Calculated properties

At the PBE level, ordered Sn₀.₅Si₀.₅O₂ [#5] shows a volume per atom of 18.8 A^3/atom.

At the rVV10 level, molybdomenite (PbSeO₃) shows a volume per atom of 16.3 A^3/atom. In the lab, it shows a volume of 16.00 Å³/atom (diffraction).

At the PBE level, ordered NiGe₀.₅Si₀.₅ [#31] ([001] axis strained uniaxially by +1.2%) shows a volume per atom of 13.0 A^3/atom.

At the MACE-MPA-0 (machine-learned potential) level, the lanthanum yttrium lutetium oxide La₂YLuO₆ [#156] (under biaxial strain of -2.25% in the (0001) plane) shows a volume per atom of 14.7 A^3/atom.

According to PET-MAD-S 1.6 (machine-learned potential), sillimanite (Al₂SiO₅) [#62] ([001] axis strained uniaxially by +2%) has a volume per atom of 10.5 A^3/atom. When unstrained Al2SiO5 (Pnma) is measured, the volume is 10.38 Å³/atom (298 K, diffraction).

According to RPBE, Ti2CdN2 [P4mm] has a volume per atom of 17.2 A^3/atom.

According to PET-OMAD-S (machine-learned potential), GeSi₂O₆ [#5] (under biaxial strain of +2.4% in the (010) plane) has a volume per atom of 13.7 A^3/atom.

At the PBEsol level, loellingite FeAs₂ shows a volume per atom of 14.7 A^3/atom. Experiment gives FeAs2 (Pnnm) a volume of 15.23 Å³/atom (diffraction).